Se3Te5V9 [P1] by MACE-MPA-0 (machine-learned potential) (remark: doubtful: the cells may differ in a second way, such as a distortion that only some of them made, so their differences needn't come from the stated change) => E_mix (ref. V9Se8 and V9Te8, both P1) 14.57 meV/atom
Ga3Ni4SnSr2 [C222], substitutional Fe impurity at the Ni site (site 2 of 3), 1 out of 12 by r²SCAN (remark: doubtful) => total spin moment per cell 2.275 Bohr magnetons
Al2Ir [P-62m] by HSE06 => calculated band gap 0.0 eV
zincblende GaSb by TASK => calculated largest eigenvalue gap in the neighborhood of the Fermi level 0.724 eV, calculated gap between the highest occupied and lowest unoccupied levels 0.724 eV [measured: band gap = 0.7 eV (zincblende, 300 K)]